First-principles data

At the HISS level, As(Cu) in chalcopyrite CuAlS2 (on 1 of 10 sublattice sites) shows a computed largest spacing between adjacent energy levels near the Fermi level of 2.357 eV and a computed HOMO-LUMO gap of 2.357 eV. Experiment gives CuAlS2 (I-42d) a band gap of 3.55 eV (as the free exciton's energy, at 10 or 77 K, by photoluminescence, on a single crystal).

According to r²SCAN+D3(BJ), Cd(Hg) in Ag2HgI4 (P-42m) (25% Cd-doped) has a computed largest spacing between adjacent energy levels near the Fermi level of 1.536 eV and a computed HOMO-LUMO gap of 1.536 eV. When Ag2HgI4 (I-4) is measured, the band gap is 2.45 eV (nanostructure, diffuse reflectance).